DFT (r2SCAN) gives Na3AuSe2 in No. 167 a density ρ of 4.55 g cm⁻³, a ΔE vs. competing phases of -43 meV atom⁻¹ and an energy of cohesion of 2.99 eV atom⁻¹. DFT (PBE) predicts that Ca3CrN4 in No. 31 has a computed E_g of 1.72 eV. r2SCAN+U+rVV10 predicts that Rb2CrGeCl6 in No. 139 has a computed E_g of 0.07 eV. DFT (r2SCAN) predicts that BiHgF5 in No. 156 has a computed E_g of 1.96 eV. DFT (r2SCAN) predicts that Na4CdO3 in No. 2 has a volume per atom of 14.9 Å³ per atom. hybrid DFT (HSE06) gives orthorhombic barium metaplumbate a computed E_g^dir of 0.50 eV. In the lab, CrPS4 (C2/m) shows an ordered moment of 2.8 μB (for Cr, 3 K, neutron powder diffraction). r2SCAN+rVV10 predicts that CrPS4 in C2/m has a max. atomic moment of 2.72 μ_B, a saturation magnetization of 0.00 T and an energetic preference for ferromagnetism over the lowest-lying alternative ordering of -1 meV per magnetic atom. DFT (r2SCAN) gives Ba2Ag4HgAl5 in No. 38 a magnetic moment of 0.00 μB per atom. r2SCAN+U gives Ca3FeO4 in R-3m a density ρ of 3.92 g cm⁻³ and a ΔE vs. competing phases of 32 meV atom⁻¹. HSEsol predicts that BaAgSb in No. 194 has a computed E_g^dir of 1.04 eV, a computed band gap in the presence of spin-orbit coupling of 0.25 eV, a density ρ of 6.63 g cm⁻³ and a ΔE vs. competing phases of -133 meV atom⁻¹. DFT (r2SCAN) gives Ti2TaAlC2 in No. 194 a volume per atom of 13.0 Å³ per atom. DFT (r2SCAN) gives Sr4Cu3MnO9 in No. 223 a volume per atom of 12.9 Å³ per atom. DFT (r2SCAN) predicts that LaNiP in No. 187 has a modulus of rigidity (G) of 54 GPa and a modulus of elasticity of 139 GPa. Experiment gives Mn2As2O7 (C2/m) a volume of 12.57 Å³/atom (295 K, diffraction). DFT (PBE) predicts that Mn2As2O7 in C2 has a volume per atom of 13.0 Å³ per atom. DFT (PBE) predicts that V12Ga in I4/m has a formation energy from the elements of -0.05 eV atom⁻¹. DFT (r2SCAN) predicts that BaCo2(PO4)2 in No. 148 has a density ρ of 4.68 g cm⁻³ and an energy of cohesion of 5.49 eV atom⁻¹.